## cubic Ba2TiPbO6 (Fm-3m, #225)
SevenNet-l3i5 (machine-learned potential) results
energy of formation: -2.39 eV per atom

## orthorhombic ordered Sn0.5Ge0.25Si0.25O2 (Imm2, #44), -2.4% (001) biaxial strain
rigid-ion Morse (force field) results
volume: 10.1 Å³ per atom

## Ba2Mn2As2O (P63/mmc)
DFT (PBEsol) results
remark: not the ground state
transverse speed of sound in a polycrystal: 2.369 km/s
elastic Debye temperature: 275.4 K

## trigonal Cd4Zn2S3Se3 (P3m1, #156), +1.5% (0001) biaxial strain
DFT (PBE) results
volume: 26.4 Å³ per atom

## tetragonal YAlN2 (P4/mmm, #123), with the lattice vectors of ScAlN2
SCAN results
lowest optical phonon at the zone centre (negative if imaginary): -379.3 cm⁻¹

## orthorhombic CoNi2Si6 (Immm, #71), -1.5% (001) biaxial strain
DFT (PBE) results
density of states within about 0.2 eV of the Fermi level: 0.140 states/eV per atom

## In8Se3S (P3m1)
DFT (LDA) results
remark: doubtful: it includes the strain energy of another functional's geometry
energy of formation: -0.35 eV per atom

## tetragonal ordered Mg0.5Zn0.5Te (P-4m2, #115), +1.6% (110) biaxial strain
PET-OMAD-S (machine-learned potential) results
energy relative to the unstrained cell: 2.231 meV/atom
mean in-plane stress, positive in tension: 0.725 GPa

## rhombohedral ordered GaTe0.5Se0.5 (R3m, #160)
r²SCANh results
remark: doubtful: the step to a band edge, which was taken from another method's bands, may not hold here
theoretical smallest direct gap: 0.925 eV
experiment: GaTe0.5Se0.5 (alloy, monoclinic, C2/m): band gap 1.8 eV (nanostructure, photoluminescence)

## orthorhombic CoNi3Si8 (Cmmm, #65), +2% (001) biaxial strain
DFT (PBE) results
longest distance from Co to its first shell of neighbours: 2.343 Å
strain normal to the (001) plane: -1.397 %

## tetragonal TaAs (tantalum arsenide) (I41md, #109), +0.5% (001) biaxial strain
DFT (PBEsol) results
remark: without LO-TO splitting
top optical phonon: 257 cm⁻¹
experiment: unstrained TaAs (non-centrosymmetric body-centred tetragonal, I41md): highest zone-centre phonon 260.9 cm⁻¹ (single crystal, 300 K, polarized Raman scattering)

## GaAlBi2 (P-4m2), +1% uniaxial strain along [001]
PET-OMat-S+D3(BJ) (machine-learned potential) results
lowest optical phonon at the zone centre (negative if imaginary): 31.48 cm⁻¹